[HSE] 3C-silicon carbide: cell volume per atom = 10.3 Å³/atom [measured: volume = 10.35 Å³/atom (diffraction)]
[GGA-PBEsol] Li2Se2AsPS2 (Pm), 2/2 superlattice: cell volume per atom = 19.1 Å³/atom
[PET-MAD-S 1.6 (machine-learned potential)] LiCu2Pd2In (Imm2), 1/1 superlattice: cell volume per atom = 15.3 Å³/atom
[GGA-PBEsol] strontium germanate (SrGeO3) (Pm-3m): cell volume per atom = 11.0 Å³/atom [measured: SrGeO3 (C2/c): volume = 15.91 Å³/atom (293 K, diffraction)]
[r²SCAN] ordered Mo0.5W0.5Cr5 (Pmma), 2/2 superlattice: cell volume per atom = 12.1 Å³/atom
[GGA-PBEsol] BeCu2SiSe2S2 (Amm2), 1/1 superlattice: cell volume per atom = 17.9 Å³/atom
[MACE-MPA-0 (machine-learned potential)] Ti3Pb (Pm-3n): cell volume per atom = 18.5 Å³/atom
[PET-OMat-S+D3(BJ) (machine-learned potential)] ordered Mg0.5Zn0.5O (P3m1), 3/3 superlattice: cell volume per atom = 12.0 Å³/atom
[r²SCAN] ordered InSe0.5S0.5 (P4/mmm), 3/3 superlattice: cell volume per atom = 23.8 Å³/atom
[MACE-MPA-0 (machine-learned potential)] Cr2CoB2 (Immm): cell volume per atom = 8.7 Å³/atom
[MACE-MPA-0 (machine-learned potential)] sodium iron trifluoride (NaFeF3) (Cmcm) (remark: doubtful: it relaxed to a cell whose proportions differ from the given one's by over 8%): cell volume per atom = 12.8 Å³/atom [measured: volume = 11.95 Å³/atom (300 K, diffraction)]
[HSE] Ti2Pt (I4/mmm): cell volume per atom = 15.7 Å³/atom
[r2SCAN+D3(BJ)+SOC] YSiGe (P6/mmm), 4/4 superlattice: cell volume per atom = 20.0 Å³/atom
[GGA-PBEsol] NbNiGe (Pnma): cell volume per atom = 13.9 Å³/atom
[OFR2] ordered Hf0.5Zr0.5CuGa (P-6m2), 2/2 superlattice: cell volume per atom = 15.9 Å³/atom
[rev-vdW-DF2] BaAt2 (P-3m1): cell volume per atom = 54.0 Å³/atom
[HSE] Cu2InGaO4 (R-3m), 2 + 2 superlattice: cell volume per atom = 12.3 Å³/atom
[GGA-PBEsol] ordered ScAgCuIn0.5Ga0.5 (P-4m2), 2/2 superlattice: cell volume per atom = 16.5 Å³/atom
[HSE] Ag2ScInS4 (I-4), 1/1 superlattice: cell volume per atom = 24.6 Å³/atom
[HSE] MgZn3Hg2TeSSe4 (Cm), 1 + 1 superlattice: cell volume per atom = 26.0 Å³/atom
[GFN1-xTB (tight binding)] B2AsP (P-4m2), 2/2 superlattice: cell volume per atom = 12.5 Å³/atom
[GGA-PBEsol] Ag2Ga (Cmcm): cell volume per atom = 16.4 Å³/atom
[EAM (force field)] TaAgCu2 (I4/mmm): cell volume per atom = 14.6 Å³/atom
[r²SCAN] Mg3Cd3Se2Te4 (Cm): cell volume per atom = 31.9 Å³/atom
[r²SCAN] ordered ZnSn0.5Ge0.5As2 (Pc), 2/2 superlattice (remark: doubtful: a label or description may not fit the structure that was computed): cell volume per atom = 23.9 Å³/atom
[rev-vdW-DF2] ordered W0.5Mo0.5AsBr (P3m1): cell volume per atom = 20.5 Å³/atom
[MACE-MPA-0 (machine-learned potential)] NiSnBiSb (Pm), 1 + 1 superlattice: cell volume per atom = 30.2 Å³/atom
[HSE] ordered Cd0.5Hg0.5Te (P3m1), 3/3 superlattice: cell volume per atom = 35.4 Å³/atom
[r²SCAN] FeReAu2Ga4 (P2/m), 2/2 superlattice (remark: doubtful): cell volume per atom = 15.8 Å³/atom
[r²SCAN] wolframite-type indium vanadate (P2/c): cell volume per atom = 11.0 Å³/atom [measured: InVO4 (Cmcm): volume = 13.53 Å³/atom (diffraction)]
[DFT-LDA] ordered RuSi0.5Ge0.5 (Fm-3m), 1/1 superlattice: cell volume per atom = 12.7 Å³/atom
[GGA-PBEsol] LiScS2 (P3m1): cell volume per atom = 17.6 Å³/atom